First-principles data

TiNb$_2$Mn$_3$ [#123], +1% axial strain in the [100] direction by r2SCAN (remark: without LO-TO splitting) -> top optical phonon 306 cm-1
MgGaInSe$_2$Te$_2$ [#5] by PBEsol (remark: without LO-TO splitting) -> top optical phonon 256 cm-1
BiAsTe2S [P2/m], on the lattice of BiSbTe2S by PET-MAD-S 1.6+D3(BJ) (machine-learned potential) (remark: without LO-TO splitting) -> top optical phonon 245 cm-1
RbAgBr$_2$ [#166] by r2SCAN (remark: without LO-TO splitting) -> top optical phonon 117 cm-1
PSe$_2$ [#5] by MACE-MPA-0+D3(BJ) (machine-learned potential) (remark: doubtful; without LO-TO splitting) -> top optical phonon 301 cm-1
CoSnCl$_5$F [#1], pressure: 0.5 GPa by HSE06 (remark: without LO-TO splitting) -> top optical phonon 417 cm-1
AlP [P42/mnm], on the lattice of AlAs by HSE06 (remark: without LO-TO splitting) -> top optical phonon 404 cm-1
Ba$_2$ZnIn [#225] by PET-OMAD-S (machine-learned potential) (remark: without LO-TO splitting) -> top optical phonon 94 cm-1
PdSiS3 [C2/m], -1.5% uniaxial strain along [010] by r2SCAN+rVV10 (remark: without LO-TO splitting) -> top optical phonon 578 cm-1
SrBi2O4 [R-3m], +4.5% uniaxial strain along [11-20] by rVV10 (remark: without LO-TO splitting) -> top optical phonon 639 cm-1
SrCaO$_4$ [#5] by MACE-MPA-0 (machine-learned potential) (remark: without LO-TO splitting) -> top optical phonon 811 cm-1
BaAu$_2$SnS$_2$Se$_2$ [#5], in the BaAg$_2$SnS$_2$Se$_2$ lattice by PET-OMAD-S (machine-learned potential) (remark: without LO-TO splitting) -> top optical phonon 318 cm-1
zinc-blende GaN by PET-OMat-S (machine-learned potential) (remark: without LO-TO splitting) -> top optical phonon 513 cm-1; vs expt.: highest zone-centre phonon 552 cm⁻¹
Sc$_3$Ru$_2$Al [#123] by r2SCAN (remark: without LO-TO splitting) -> top optical phonon 328 cm-1
SrCaAu$_2$Zn [#44], ε = +2% along [001], all other strain components zero by r2SCAN (remark: without LO-TO splitting) -> top optical phonon 154 cm-1
ThCr2Si2-type LaNi$_2$As$_2$, -0.75% equibiaxial strain in (001) by HSE06 (remark: without LO-TO splitting) -> top optical phonon 241 cm-1
FrRbK2OBr2 [I4mm] by r2SCAN (remark: without LO-TO splitting) -> top optical phonon 262 cm-1
LuAuO [#129] by r2SCAN (remark: without LO-TO splitting) -> top optical phonon 572 cm-1
BaSb$_2$O$_4$ [#166] by HSE06+D3 (remark: without LO-TO splitting) -> top optical phonon 782 cm-1
K$_2$ZnGeO$_4$ [#82] by r2SCAN (remark: without LO-TO splitting) -> top optical phonon 779 cm-1; vs expt.: K2ZnGeO4 (Pca21): highest zone-centre phonon 801.5 cm⁻¹ (powder, Raman)
Cd$_3$HgTe$_4$ [#160], +0.75% axial strain in the [1$\bar{1}$00] direction by r2SCAN (remark: without LO-TO splitting) -> top optical phonon 153 cm-1
LaIrCu [#187] by PBEsol (remark: without LO-TO splitting) -> top optical phonon 227 cm-1
Cd3Zn3SeTe5 [P3m1], +3% uniaxial strain along [0001] by HSE06 (remark: without LO-TO splitting) -> top optical phonon 209 cm-1
NiCu$_2$ [#139] by EAM (force field) (remark: without LO-TO splitting) -> top optical phonon 254 cm-1